Computed values

When euclase (BeAlSiO4(OH)) is calculated with HSE06+D3, the static k value is 6.4. Measurements on it find a static permittivity of 6.64 (a mean over directions, by parallel-plate capacitance, on a single crystal).
When CaWO4 (I41/a, tetragonal) is calculated with PBEsol, harmonic, on the crystal relaxed again in that, the highest zone-centre mode frequency (LO/TO splitting included) is 906 cm-1.